{"formula": "cubic Li3Bi", "xc": "optB88-vdW", "lowest optical phonon at the zone centre (negative if imaginary) [cm⁻¹]": 153.4}
{"formula": "CaTiO2S", "sg": "P3m1", "xc": "HSE06", "theoretical smallest direct gap [eV]": 3.018}
{"formula": "ordered Mg0.4Zn0.6O", "sg": "Imm2", "case": "(001) biaxial strain, ε = +0.5%", "xc": "PBEsol", "hole mass (harmonic mean over directions) [m_e]": 1.244, "energy relative to the unstrained cell [meV/atom]": 0.147, "mean in-plane stress, positive in tension [GPa]": 0.470}
{"formula": "WSe2", "case": "atomically thin sheet, -0.5% equibiaxial in-plane strain", "xc": "r²SCAN+rVV10", "ionization energy [eV]": 5.32}
{"formula": "cubic Mn3Ga", "sg": "Fm-3m", "xc": "SevenNet-l3i5 (machine-learned potential)", "remark": "not the ground state", "volume [Å³ per atom]": 12.0}
{"formula": "MgZn7S6Se2", "sg": "P3m1", "case": "+1.5% biaxial strain in the (0001) plane", "xc": "r²SCAN+rVV10", "theoretical smallest direct gap [eV]": 2.102}
{"formula": "rock-salt InSe", "sg": "Fm-3m", "xc": "r2SCAN", "formation energy [eV per atom]": -0.55, "experimental value": "InSe (rhombohedral, R3m): formation enthalpy -0.6115 eV/atom (298 K)"}
{"formula": "CsCl-type SbIn", "sg": "Pm-3m", "xc": "MACE-MPA-0 (machine-learned potential)", "volume [Å³ per atom]": 27.3, "experimental value": "SbIn (F-43m): volume 33.98 Å³/atom (diffraction)"}
{"formula": "GeSi2", "sg": "P-3m1", "case": "(0001) biaxial strain, ε = -1.2%", "xc": "PBEsol", "volume [Å³ per atom]": 20.6}
{"formula": "SnPtS2Se2", "sg": "C2/m", "xc": "r²SCAN+rVV10", "theoretical band gap [eV]": 0.55}
{"formula": "MgZrO3", "sg": "P4mm", "xc": "vdW-DF", "remark": "doubtful", "hole mass (harmonic mean over directions) [m_e]": 1.681}
{"formula": "Ta2O5", "sg": "Pmm2", "case": "shear strain of +2.25% between the [001] and [100] directions", "xc": "r2SCAN", "hole mass (harmonic mean over directions) [m_e]": 1.812, "energy relative to the unstrained cell [meV/atom]": 1.504, "shear stress [GPa]": 1.718}